Computed values

Ti4TeS3 (P-6m2), shear strain of +4.5% between the [1-100] and [11-20] directions
functional: r2SCAN meta-GGA
DOS within ~0.2 eV of EF: 0.598 states/eV per atom
strain energy: 6.069 meV atom⁻¹
tangential stress: 2.671 GPa

Al3B5N8 (P3m1)
functional: PET-OMAD-S (machine-learned potential)
remark: doubtful: it includes the strain energy of another functional's geometry
E_f: -0.62 eV/atom

GaLiO2 (Pna21), biaxially strained by -1% in the (010) plane
functional: mBJ
orientationally averaged effective hole mass (harmonic average): 1.579 m_e

Al8Rh2PtRu (C2/m)
functional: revPBE
DOS within ~0.4 eV of EF: 0.397 states/eV per atom

CuScF4 (R-3m)
functional: SevenNet-l3i5 (machine-learned potential)
volume per atom: 12.1 Å3/atom

GeSe (Fm-3m), fixed SnSe cell
functional: DFT (PBE)
VRH shear modulus G: 26.06 GPa
isotropic Young's modulus in the Voigt–Reuss–Hill (VRH) scheme: 56.06 GPa
stiffness matrix element C11: 57.72 GPa
stiffness matrix element C12: 4.16 GPa
stiffness matrix element C44: 25.60 GPa

Co2Ni2Al3 (R-3m), +2.4% biaxial strain in the (0001) plane, other dimensions held
functional: PET-OMat-S (machine-learned potential)
strain energy: 13.25 meV atom⁻¹
mean in-plane stress (negative in compression): 6.697 GPa

ZrEuF6 (Cmme)
functional: PBE+U
maximum atom-resolved spin moment: 6.740 μB

VOF (R-3)
functional: revTPSS
theoretical band-gap energy: 0.24 eV

WMo3Se2Te6 (P-6m2)
functional: rev-vdW-DF2
remark: without LO-TO splitting
maximum zone-center phonon frequency (no LO-TO splitting): 310 cm^-1

AlInYN3 (I4mm), at 7.5 gigapascals
functional: DFT (PBEsol)
volume per atom: 11.6 Å3/atom

CrOBr, 2D sheet, strained +1.5% along both in-plane axes
functional: PBE+U
orientationally averaged effective hole mass (harmonic average): 0.888 m_e
maximum atom-resolved spin moment: 3.031 μB
strain energy: 4.830 meV atom⁻¹
average in-plane stress (tensile positive): 2.326 N/m

MoCo2B4 (Immm), -1.5% biaxial strain in the (010) plane
functional: vdW-DF-cx
volume per atom: 8.0 Å3/atom
experiment: unstrained MoCo2B4 (Immm): volume = 8.34 Å³/atom (diffraction)

BiRuSc2O6 (R3)
functional: DFT (PBEsol)
mass density: 6.662 g/cm^3
mean distance to the closest neighbouring atom: 2.063 Å
a-axis lattice constant: 5.424 Å
lattice parameter c: 14.56 Å
mean bond length between the Ru site and its 6 nearest neighbours: 2.070 Å

Mg2ZrTiO6 (I4mm)
functional: r2SCAN meta-GGA
effective mass of electrons: 0.53 m_e

Mo3WS8 (Pmm2), biaxially strained by +1% in the (010) plane
functional: MACE-MPA-0+D3(BJ) (machine-learned potential)
volume per atom: 18.1 Å3/atom

Hf3S5Te, 2D sheet
functional: HSEsol
theoretical direct band gap: 0.851 eV

Hg2Ca3 (P4/mbm), biaxially strained by +1.5% in the (110) plane, cell otherwise fixed
functional: r2SCAN meta-GGA
DOS within ~0.2 eV of EF: 0.760 states/eV per atom

B2 NiAl (Pm-3m)
functional: PET-MAD-S 1.6 (machine-learned potential)
volume per atom: 11.7 Å3/atom
experiment: volume = 11.96 Å³/atom (diffraction)

wurtzite CdSe (P63mc), +1.5% shear strain between [11-20] and [1-100]
functional: HSEsol
theoretical band-gap energy: 1.58 eV
experiment: unstrained CdSe (hexagonal, P63mc): band gap = 1.74 eV

β-GaSe (P63/mmc), shear strain of +3.38% between the [1-100] and [0001] directions
functional: SCAN
orientationally averaged effective hole mass (harmonic average): 0.261 m_e
experiment: unstrained GaSe (hexagonal, P63/mmc): hole mass = 0.8 m_e (in the basal plane)

In6GaP7 (R3m)
functional: DFT (PBEsol)
lowest optical-branch frequency at the BZ center (negative for an imaginary mode): 31.05 cm^-1

ZrSc2SrO6 (Pmc21)
functional: rigid-ion Morse (force field)
volume per atom: 12.2 Å3/atom

2H-CuAlO2 (P63/mmc)
functional: DFT (PBEsol)
a-axis lattice constant: 2.851 Å
lattice parameter c: 11.29 Å
mass density: 5.124 g/cm^3
mean distance to the closest neighbouring atom: 1.869 Å
shortest O nearest-neighbour distance: 1.856 Å
distance from oxygen to the furthest atom in its first coordination sphere: 1.908 Å
experiment: a = 2.863, c = 11.314 Å (delafossite, 2H); CuAlO2 (rhombohedral, R-3m): density = 5.104 g/cm³ (X-ray)

Pb2SnS2Te (Immm), -3% biaxial strain in the (001) plane
functional: DFT (PBEsol)
distance from tin to the furthest atom in its first coordination sphere: 2.933 Å
out-of-plane strain normal to (001): 2.317 %

LiNO3 (R-3c), ε_[11-20] = -0.5%, uniaxial
functional: DFT (PBEsol)
theoretical direct band gap: 3.383 eV

Sn2HfSiO8 (Cmm2), -2.25% uniaxial deformation along [010], cell otherwise fixed
functional: HSE06@PBE
theoretical band-gap energy: 3.93 eV

NbTaC2 (P-6m2)
functional: PET-MAD-S 1.6 (machine-learned potential)
lowest optical-branch frequency at the BZ center (negative for an imaginary mode): 102.2 cm^-1

Cs3As (P63/mmc)
functional: DFT (PBEsol)
remark: doubtful
DOS within ~0.2 eV of EF: 0.193 states/eV per atom

LuY2LaO6 (Pm)
functional: DFT (PBEsol)
effective mass of electrons: 1.13 m_e

VTaTi2ZrN5 (Imm2), -4.5% uniaxial deformation along [001], cell otherwise fixed
functional: DFT-LDA
theoretical band-gap energy: 0.00 eV

Tl2SnF6 (P-3m1)
functional: CHGNet 0.3.0 (machine-learned potential)
B0: 20 GPa